First-principles data

PBEsol run on B2 CsCl, pressurized to 2 GPa finished: lattice constant a = 3.957 Å, density = 4.513 g/cm³, mean distance to the nearest neighbour = 3.426 Å, shortest distance from Cl to its first shell of neighbours = 3.426 Å, longest distance from Cl to its first shell of neighbours = 3.426 Å, change in volume = -8.210 % [experimental value: CsCl (CsCl type, Pm-3m) at ambient pressure: a = 4.115 Å, density 3.988 g/cm³]
PBE+U run on tetragonal lithium cobalt nickel fluoride LiCoNiF6 [P4_2nm] finished: energy of formation = -2.49 eV per atom
r2SCAN run on tetragonal barium hafnium manganese oxide Ba2HfMnO6 [P4/mmm] finished: largest spin moment on one atom = 3.120 μB
GFN1-xTB (tight binding) run on β-Ga2O3 [C2/m] finished: volume = 11.2 Å³ per atom [experimental value: volume 10.44 Å³/atom (273 K, diffraction)]
RPBE run on tetragonal ruthenium cobalt nickel silicide RuCoNiSi6 [I4mm] (remark: doubtful: it includes the strain energy of another functional's geometry) finished: energy of formation = -0.30 eV per atom
LDA run on palladium tantalum niobium selenide PdTaNbSe6, nanosheet, at the lattice parameters of PdTaNbS6 finished: work function = 5.18 eV
PBE run on tetragonal tungsten sulfide WS3 [P4/nmm] finished: volume = 33.2 Å³ per atom
PBE run on hexagonal NbSiC2 [P6_3mc] finished: energy of formation = 0.10 eV per atom